At the r2SCAN level, Be2Zn2STe3 (Pmm2) shows a formation energy per atom of -0.6 eV atom⁻¹. At the HSE06 level, In2STe2 (Imm2, no. 44) shows a formation energy per atom of -0.5 eV atom⁻¹. According to HSE06, AuAgAl2 (P4/mmm, no. 123) (remark: doubtful) has a mean Fermi speed of 10.95 10⁵ m/s. According to r2SCAN, CsVN2 (Fd-3m, no. 227) has a formation energy per atom of -1.0 eV atom⁻¹. According to r2SCAN, Li2Tl2STe3 (C2, no. 5) has a directionally averaged hole effective mass (harmonic mean) of 0.295 m_0. At the PBEsol level, KNa2POS3 (Cm, no. 8) shows a formation energy per atom of -1.3 eV atom⁻¹. At the LDA level, TaRhNi4 (F-43m, no. 216) (+1.5% biaxial strain in the (001) plane, other dimensions held) shows a theoretical energy band gap of 0.0 eV. According to M08-HX, NaMgAs (F-43m, no. 216) (on the lattice of NaMgSb) has a theoretical lowest direct band-gap energy E_dir of 2.882 eV. According to PBEsol, Al2Ga3P4Sb (R3m, no. 160) (remark: without LO-TO splitting) has a maximum zone-center phonon frequency (no LO-TO splitting) of 432 cm^-1. At the MGGAC level, Sn9Si (R3m) shows a density of states within about 0.2 eV of the Fermi energy of 0.028 states/eV per atom. At the r2SCAN level, chalcopyrite CuGaS2 (+1.5% biaxial strain in the (001) plane, other dimensions held) (remark: without LO-TO splitting) shows a maximum zone-center phonon frequency (no LO-TO splitting) of 345 cm^-1. Experiment gives unstrained CuGaS2 (chalcopyrite, I-42d) a highest zone-centre phonon of 372 cm⁻¹ (Raman spectroscopy). At the MACE-MPA-0 (machine-learned potential) level, Pb5S2SeTe2 (C2/m) shows a bulk modulus B_0 of 41 GPa.